Simulation summary

According to r2SCAN meta-GGA, triclinic Sc₄Al₄O₁₁ in #1 has a calculated E_gap of 1.90 eV. According to r2SCAN+U, Na4Cu3FeO8 in P-1 has a calculated E_gap of 0.34 eV. At the HSE06 hybrid DFT level, tetragonal Sr₂SbH in #123 shows a calculated E_gap of 0.35 eV. At the r2SCAN+rVV10 level, tetragonal Mg₂SnSiAs₄ in #82 shows a calculated E_gap of 1.58 eV. At the r2SCAN meta-GGA level, La4Zn2O in I4/mmm shows a calculated E_gap of 0.00 eV. According to HSE06 hybrid DFT, tetragonal Ga₂MoO₆ in #136 has a calculated E_gap of 2.10 eV. According to HSEsol, chalcopyrite cadmium germanium diphosphide in #122 has a calculated E_gap of 1.77 eV. As measured, it has a band gap of 1.8 eV. At the DD-RSH-CAM with spin-orbit coupling level, rhombohedral InGeSe in #166 shows a calculated E_gap of 0.98 eV. At the r2SCAN meta-GGA level, BaPtGe in P213 shows a calculated E_gap of 0.00 eV. According to HSE06 hybrid DFT, orthorhombic Cd₂SiO₅ in #44 has a calculated E_gap of 2.97 eV. At the HSE06 hybrid DFT level, delafossite LuAgO₂ shows a calculated E_gap of 3.51 eV. According to DD-RSH-CAM, cubic MgNiF₆ in #225 has a calculated E_gap of 7.74 eV. According to HSE06 hybrid DFT, monoclinic Sn₂MoO₆ in #14 has a calculated E_gap of 1.86 eV. At the r2SCAN+rVV10 level, tetragonal Tl₃In₅Se₈ in #89 shows a calculated E_gap of 0.67 eV. At the r2SCAN meta-GGA level, cubic AlTi₄Se₈ in #216 shows a calculated E_gap of 0.00 eV. According to HSE06 hybrid DFT, wurtzite-derived Zn₂PN₃ has a calculated E_gap of 4.23 eV. When it is measured, the band gap is 3.8 eV (powder, 295 K, diffuse reflectance). At the HSE06 hybrid DFT level, rhombohedral Y₂CTe in #166 shows a calculated E_gap of 0.00 eV. According to HSE06 hybrid DFT, rhabdophane-type samarium(III) phosphate (remark: 4f levels left out) has a calculated E_gap of 7.16 eV. According to r2SCANh, tetragonal MgBeTe₂ in #122 has a calculated E_gap of 3.02 eV. At the an optimally tuned hybrid with spin-orbit coupling level, Al2BiP in I-42d shows a calculated E_gap of 1.31 eV. At the HSE06 hybrid DFT level, tetragonal dicopper sulfide in #96 shows a calculated E_gap of 1.74 eV. In the lab, Cu2S (phase not stated) shows a band gap of 1.16 eV. At the r2SCAN meta-GGA level, hexagonal CsTi₃Bi₅ in #191 shows a calculated E_gap of 0.00 eV. According to TASK, Ca2Ge3O8 in C2/m has a calculated E_gap of 5.13 eV. According to HSE06 hybrid DFT, KYSiS4 in P21 has a calculated E_gap of 3.87 eV.